According to DFT-HSE06, HgTl2GeS4 (I-42m) has a computed minimum direct band gap of 1.55 eV. According to DFT-HSE06, ScCu3Se3 (R-3) has a computed minimum direct band gap of 1.91 eV, a mass density of 5.95 g/cm³ and an energy above the convex hull of competing phases of -10 meV atom⁻¹. When ScCu3Se3 (trigonal, P-3) is measured, the density is 6.5 g/cm³ (X-ray). At the DFT-r2SCAN level, delafossite CuYO2 (R-3m) shows a computed minimum direct band gap of 2.95 eV. According to DFT-HSE06, AlScBi2O6 (R3) has a computed minimum direct band gap of 4.28 eV and a mass density of 7.79 g/cm³. According to DFT-HSE06, Rb2U3O20I4 (P-1) has a computed minimum direct band gap of 4.08 eV and a computed SOC-corrected band gap of 3.60 eV. According to DFT-HSE06, Bi2Br3Cl3 (P-31m) has a computed minimum direct band gap of 3.65 eV. At the DFT-HSE06 level, Pb2Cs3F7 (Pc) shows a computed minimum direct band gap of 4.97 eV. According to DFT-HSE06, CuBa2O2Br (R-3m) has a computed minimum direct band gap of 3.86 eV. At the DFT-r2SCAN level, PON (I2_12_12_1) shows a computed minimum direct band gap of 6.28 eV. At the DFT-HSE06 level, ferroelectric KH2AsO4 shows a computed minimum direct band gap of 6.14 eV. At the DFT-HSE06 level, SrAs (P6_3/mmc) shows a computed minimum direct band gap of 0.60 eV. According to DFT-HSE06, Sb2O3 (Pccn) has a computed minimum direct band gap of 2.91 eV. Experiment gives Sb2O3 (Pccn) an optical gap of 3.32 eV (taking the transition as direct, at an unstated temperature, by diffuse reflectance, on a powder). According to DFT-HSE06, PbCO3 (R3m) has a computed minimum direct band gap of 4.85 eV. Experimentally, PbCO3 (Pnma) has a band gap of 4.4 eV. According to DFT-HSE06, SnInNaTe4 (I-4) has a computed minimum direct band gap of 1.97 eV. At the r2SCAN+rVV10 level, AlCs3P2 (Ibam) shows a computed minimum direct band gap of 0.92 eV. At the DFT-HSE06 level, Th3P4 (I-43d) shows a computed minimum direct band gap of 0.82 eV, a mass density of 8.49 g/cm³ and an energy above the convex hull of competing phases of -102 meV atom⁻¹. In experiments on it, the band gap is 0.43 eV (Th3P4 type) and the density is 8.59 g/cm³ (given as specific gravity).